Simulation summary

| crystal | space group | system | functional | remark | atomic volume [Å³ per atom] | experiment |
|---|---|---|---|---|---|---|
| tetragonal Cu<sub>2</sub>TlAlS<sub>4</sub> | #121 | - | r2SCAN+rVV10 | - | 19.9 | - |
| cubic Ba<sub>2</sub>CrTaO<sub>6</sub> | #225 | - | HSE06 | not the ground state | 13.0 | - |
| monoclinic Ga<sub>2</sub>Al<sub>4</sub>N<sub>5</sub>As | #8 | - | SOGGA11 | - | 12.3 | - |
| tetragonal VHfCN | #119 | - | r2SCAN+SOC | - | 10.6 | - |
| tetragonal LaAgIn<sub>3</sub> | #107 | - | r2SCAN | - | 25.6 | - |
| LiNbO3-type ZnSnO3 | R3c | +4.5% uniaxial strain along [1-100] | PET-MAD-S 1.6 (machine-learned potential) | - | 11.4 | - |
| orthorhombic TlCuHfSe<sub>3</sub> | #63 | - | r2SCAN | - | 23.8 | - |
| tetragonal V<sub>8</sub>Pd | #139 | 4.5 GPa | PBEsol | - | 12.8 | - |
| rhombohedral Ga<sub>5</sub>PSb<sub>4</sub> | #160 | - | r2SCAN+SOC | - | 27.1 | - |
| VO | R-3m | - | r2SCAN+SOC | - | 8.7 | VO (Fm-3m): volume = 8.74 Å³/atom (diffraction) |
| trigonal Th<sub>2</sub>N<sub>2</sub>Se | #164 | uniaxial [1-100] strain of -1% | PET-OMat-S (machine-learned potential) | - | 20.3 | - |
| orthorhombic PtAu<sub>5</sub> | #65 | - | SevenNet-l3i5 (machine-learned potential) | - | 17.6 | - |